crystal  space group  case  functional  remark  result  measured
HfNb2C2  R-3m  -  r2SCAN  -  average volume per atom 13 Å³ per atom  -
SrBiO2Cl  I4mm  (001) surface  r2SCAN+rVV10  may be polar  surface energy per unit area 0.5 J/m²  -
titanium aluminum silicide Ti4Al3Si  I4/mmm  -  r2SCAN  -  formation energy -0.5 eV atom⁻¹  -
gold indium selenide AuInSe2  R-3m  -  r2SCAN  -  density ρ 7.07 g/cc; E_hull (compound itself excluded from the hull) 54 meV per atom; cohesive energy (E_coh) 3.14 eV atom⁻¹  -
potassium copper sulfide K3CuS2  R-3c  -  HSE06  -  theoretical electronic band gap 3.4 eV  -
(100)-oriented B20 AlPt surface  -  slab: large  r2SCAN  -  ΔE_H* (r2SCAN) -0.26 eV; E_ads of CO (r2SCAN) -1.41 eV; difference in adsorption energy (H minus CO) at the r2SCAN level 1.15 eV  -
lanthanum gold bismuth antimonide La5Au2Bi3Sb2  I4/mmm  -  r2SCAN+D4  -  net magnetic moment μ 0.0 μB/atom  -
HfO5Sb2  Pbcn  -  HSE06  -  net magnetic moment μ 0.0 μB/atom  -
intermetallic IrSn2  Fm-3m  -  r2SCAN  -  average volume per atom 22 Å³ per atom  volume 21.22 Å³/atom (diffraction)
praseodymium indium arsenide Pr13In4As10  Immm  -  RPBE  -  E_ad of H using RPBE -0.41 eV  -
ordered In2Te0.5Se2.5  Imma  Cu at an interstitial site (Cu_i)  r2SCAN+rVV10  -  E_bind (single Cu interstitial) -0.08 eV; volume change on inserting one Cu atom 4.4 Å^3; M_tot(host cell + one Cu atom) − M_tot(host cell) 0.00 Bohr magnetons  -
zinc tantalum oxide Zn4Ta2O9  Pbcn  -  a hybrid's calculation of manganese's light (HSE06 ΔSCF on r2SCAN+U's structure, scaled to measurement)  -  Mn²⁺ emission energy 1.69 eV  -